Calculated properties

CdSb2O6 (P-31m) / HSE06 with spin-orbit coupling where it matters, at 300 K / density-of-states mass of the electrons in HSE06 0.28 mₑ
Li<sub>2</sub>SnTeO<sub>6</sub>(0001) slab (P-31c, #163) / G₀W₀@r2SCAN, with the vacuum from r2SCAN / electron affinity by G0W0 3.02 eV / ionisation energy by G0W0 at the most stable face 8.56 eV
ordered Cd<sub>0.5</sub>Zn<sub>0.5</sub>GeP<sub>2</sub> (I-4, #82) / the study of doping limits (r2SCAN, against HSE06's band edges) / n-type doping limit below the conduction-band bottom 0.25 eV / p-type doping limit above the valence-band top 0.13 eV / lower doping limit 0.13 eV
Ti6InBi (Pm-3), (211) surface / r2SCAN (remark: on (211), with the saddle 3.77 eV below the gas) / barrier to splitting gaseous CO2 in r2SCAN 0.00 eV
MnPt<sub>2</sub>Se<sub>6</sub> (C2/m, #12) / HSE06 / calculated least direct gap 0.40 eV
Ti6CO2 (P-31m), (10-10) surface / PBEsol / work function 3.2 eV
PtGe<sub>32</sub>Si<sub>31</sub>(111) slab (P-43m, #215) / r2SCAN / surface energy 1.3 J/m²
Ag<sub>2</sub>GeS<sub>3</sub> (Cmc2<sub>1</sub>, #36) / HSE06 / calculated least direct gap 1.82 eV / calculated band gap with spin-orbit coupling 1.62 eV; vs expt.: smallest direct gap 2.13 eV (powder, UV-vis diffuse reflectance), band gap 1.98 eV (optical absorption edge)
LiZnBO<sub>3</sub> (Cc, #9) / HSE06 / formation energy -2.2 eV per atom
ZrTa2N (P4/nmm) / r2SCAN / bulk modulus 216 GPa
YZrPd<sub>6</sub>(112) slab (P4/mmm, #123) / r2SCAN / surface energy 1.7 J/m²
SrAl<sub>2</sub>O<sub>4</sub> (Pnma, #62) / HSE06 / magnetic moment 0.0 μB per atom
Sr<sub>2</sub>Pd<sub>3</sub> (P6<sub>3</sub>/mmc, #194) / r2SCAN / bulk modulus 63 GPa
ScNi<sub>2</sub>Ge<sub>3</sub>(001) slab (I4/mmm, #139), spin-restricted / r2SCAN / work function 4.9 eV
L11 NiCu / r2SCAN+rVV10 (remark: the magnetic order is undecided) / largest atomic moment 0.45 μB / magnetisation 0.00 T / size of the spin polarisation at Fermi level 0.00 % / lead of parallel spins over the best other order -3 meV per magnetic atom
PrBi<sub>2</sub>O<sub>4</sub>Br (P4/mmm, #123) / r2SCAN (remark: 4f moments left out) / magnetic moment 0.0 μB per atom